{"compound": "monoclinic Bi2Sb2Ga2Te9", "space_group": "C2/m", "method": "r2SCAN+rVV10", "electronic DOS in a window of about ±0.4 eV centered on the Fermi energy [states/eV per atom]": 0.176}
{"compound": "monoclinic Sn2Pb2SeTe3", "space_group": "C2/m", "system": "(100) surface plane, 21.8 Å thick film", "method": "HSE06", "electron affinity (EA) [eV]": 4.26}
{"compound": "YCuSi", "space_group": "P63/mmc", "experiment": "a = 4.147, c = 7.448 Å (diffraction)", "method": "r2SCAN", "lattice parameter along the a axis [Å]": 4.096, "c [Å]": 7.686, "density [g/cm3]": 5.369, "mean nearest-neighbor separation [Å]": 2.592, "shortest interatomic contact [Å]": 2.365}
{"compound": "HfZrAl4", "space_group": "F-43m", "system": "Sc substituting for Zr, 1 in 4", "method": "LAK", "remark": "doubtful: it includes the strain energy of another functional's geometry", "substitution energy [eV]": 0.29}